Task: estimate the HSE06@PBE result for Ga2 In1 P3 (space group Cm, monoclinic).
Answer: computed band gap 1.5 eV

Task: estimate the DFT (PBE) result for B8 Fe1 Mg3 (space group Cmmm, orthorhombic).
Answer: electronic density of states near the Fermi level (within about 0.4 eV) 0.311 states/eV per atom, near-EF spin polarization -4.09 % and maximum local spin moment 1.516 μB

Q: What does PBE+D3(BJ) give for Al1 N3 P2 (space group P3m1, trigonal) (in the unit cell of AlB₂N₃)?
A: The average distance from each atom to its closest neighbor is 1.746 angstrom and the average distance from the P site to its 3 nearest neighbors is 1.717 angstrom.

Task: estimate the DFT-LDA result for rhombohedral KNbO₃ (space group R3m, rhombohedral) (-0.8% (0001) biaxial strain) (remark: without LO-TO splitting).
Answer: highest-frequency Γ mode without LO–TO splitting 577 cm^-1
In the lab, unstrained KNbO3 (R3m) shows a highest zone-centre phonon of 600 cm⁻¹ (A1(TO) frequency).

Task: estimate the DFT (PBE) result for Hf1 Nb2 O9 Pb3 (space group Cmmm, orthorhombic) (under an applied pressure of 6 GPa).
Answer: computed band gap 0.0 eV

Task: estimate the DFT-LDA result for Hg1 Mg3 O6 Zn2 (space group Cm, monoclinic).
Answer: computed band gap 0.7 eV

Q: What does PET-OMat-S (machine-learned potential) give for Ag1 Au2 N1 (space group P4/mmm, tetragonal) (+1% (001) biaxial strain, out-of-plane dimension fixed)?
A: The total energy per atom referenced to zero strain is 3.044 meV atom⁻¹ and the avg. in-plane stress (+ = tension) is 2.343 GPa.

Task: estimate the optB88-vdW result for C2 Ge5 Sn1 (space group P3m1, trigonal).
Answer: mean atomic volume 21 Å^3/atom

Q: What does PBE+U give for FeZn3O4 (space group Pmn21)?
A: The lattice parameter a is 6.701 angstrom, the lattice constant b is 5.689 angstrom and the c lattice constant is 5.298 angstrom.

Q: What does DFT-LDA give for Ga3PAs2 (space group Cc) (+2.25% biaxial strain in the (010) plane, other dimensions held)?
A: The me* is 0.03 m_0.

Q: What does DFT-LDA give for Ge1 Pd2 Sn1 (space group Pmn2₁, orthorhombic) (-3% axial strain in the [100] direction)?
A: The electronic density of states near the Fermi level (within about 0.2 eV) is 0.234 states/eV per atom and the uniaxial stress σ (positive in tension) is -1.598 GPa.

Task: estimate the GW (G0W0@PBE) result for Ga2 In1 O6 Sc1 (space group P3m1, trigonal) (under an applied pressure of 6 GPa).
Answer: computed band gap 3.6 eV